- Zr5TaC2N4 (P-6m2): PET-OMAD-S (machine-learned potential) (remark: without LO-TO splitting) ω_max(Γ) 675 cm-1
- GaAl₄N₂P₃ (I4̄m2), under biaxial strain of -3.6% in the (001) plane: GGA-PBEsol (remark: without LO-TO splitting) ω_max(Γ) 593 cm-1
- Ti₂YS (R3m), in the Ti₂InS lattice: SevenNet-l3i5 (machine-learned potential) (remark: without LO-TO splitting) ω_max(Γ) 415 cm-1
- CrPd3 (Pm-3m), on the lattice of CrRh3: GGA-PBEsol (remark: without LO-TO splitting) ω_max(Γ) 271 cm-1
- RbClF (I4/mmm): GGA-PBEsol (remark: without LO-TO splitting) ω_max(Γ) 424 cm-1
- Ni2In-type BaF₂: GGA-PBEsol (remark: without LO-TO splitting) ω_max(Γ) 322 cm-1 [experiment: BaF2 (fluorite, Fm-3m): highest zone-centre phonon = 240.9 cm⁻¹ (single crystal, 300 K, Raman spectroscopy)]
- SrPbS₂ (R3̄m): PET-OMat-S (machine-learned potential) (remark: without LO-TO splitting) ω_max(Γ) 233 cm-1
- CdGeTeO6 (P312): r2SCAN meta-GGA (remark: without LO-TO splitting) ω_max(Γ) 716 cm-1
- In₂BBi₃ (Cm): PET-OMAD-S (machine-learned potential) (remark: without LO-TO splitting) ω_max(Γ) 490 cm-1
- 3R graphite (C), [11̄00], [112̄0] shear strain component = +1.12%: DFT-LDA (remark: without LO-TO splitting) ω_max(Γ) 1596 cm-1 [experiment: unstrained C (diamond, Fd-3m): highest zone-centre phonon = 1332.3 cm⁻¹ (Raman)]
- K₂MgHfTe₄ (I4̄2m): r2SCAN meta-GGA (remark: without LO-TO splitting) ω_max(Γ) 256 cm-1
- CaCd₅ (P6/mmm): GGA-PBEsol (remark: without LO-TO splitting) ω_max(Γ) 181 cm-1
- RbTlCuAuI₄ (C2), ε_[100] = +0.5%, uniaxial: r2SCAN meta-GGA (remark: without LO-TO splitting) ω_max(Γ) 242 cm-1
- CdHg₂ZnS₄ (P3m1): r2SCAN meta-GGA (remark: without LO-TO splitting) ω_max(Γ) 319 cm-1
- RbZnAuS₂ (Cmme): HSE06 hybrid DFT (remark: without LO-TO splitting) ω_max(Γ) 336 cm-1
- K₂Li₂SeTe (P4mm): PET-MAD-S 1.6 (machine-learned potential) (remark: without LO-TO splitting) ω_max(Γ) 347 cm-1
- CuAuSn (I4/mmm): DFT-LDA (remark: without LO-TO splitting) ω_max(Γ) 209 cm-1
- SrPdAlSi₂ (I4̄m2): GGA-PBEsol (remark: without LO-TO splitting) ω_max(Γ) 393 cm-1
- Na₂CdI₄ (Cmmm): GGA-PBEsol (remark: without LO-TO splitting) ω_max(Γ) 169 cm-1
- Ti₃Zn₂Sn (P4/mmm), in the Ti₃Zn₂Ga lattice: HSEsol (remark: without LO-TO splitting) ω_max(Γ) 276 cm-1
- ZrGe₂CuN (P4/mmm): r2SCAN meta-GGA (remark: without LO-TO splitting) ω_max(Γ) 578 cm-1
- PdAl (P2₁3), under biaxial strain of -1% in the (001) plane: PET-MAD-S 1.6 (machine-learned potential) (remark: without LO-TO splitting) ω_max(Γ) 334 cm-1
- Gd₂Ni₂Si₅Ge (Amm2): r2SCAN meta-GGA (remark: without LO-TO splitting) ω_max(Γ) 411 cm-1
- Zn₂GeSiP₄ (I4̄2m): PET-OMat-S (machine-learned potential) (remark: without LO-TO splitting) ω_max(Γ) 462 cm-1
- GaAl₃Sb₄ (R3m): GGA-PBEsol (remark: without LO-TO splitting) ω_max(Γ) 324 cm-1
- rocksalt PbSe, under biaxial strain of -1% in the (110) plane: rVV10 (remark: without LO-TO splitting) ω_max(Γ) 55 cm-1 [experiment: unstrained PbSe (rock-salt, Fm-3m): zone-centre TO phonon = 5.5 meV, or 44.4 cm⁻¹]
- Mg3TaN3 (Cmcm), -1% biaxial strain in the (100) plane: MACE-MPA-0 (machine-learned potential) (remark: without LO-TO splitting) ω_max(Γ) 788 cm-1
- LiCaBN2 (I-4m2): PET-OMAD-S (machine-learned potential) (remark: without LO-TO splitting) ω_max(Γ) 1662 cm-1
- NaFeS₃ (R3̄), under biaxial strain of +2% in the (0001) plane: PET-MAD-S 1.6 (machine-learned potential) (remark: doubtful: it relaxed to a cell whose proportions differ from the given one's by over 8%; without LO-TO splitting) ω_max(Γ) 383 cm-1
- SrHfAu₂ (P4/mmm), in the SrHfPd₂ lattice: HSE06 hybrid DFT (remark: without LO-TO splitting) ω_max(Γ) 148 cm-1
- WPtCd (P4/nmm): r2SCAN meta-GGA (remark: without LO-TO splitting) ω_max(Γ) 216 cm-1
- Na₂CaGeCl₆ (R3), -2.25% (0001) biaxial strain, out-of-plane dimension fixed: GGA-PBEsol (remark: without LO-TO splitting) ω_max(Γ) 251 cm-1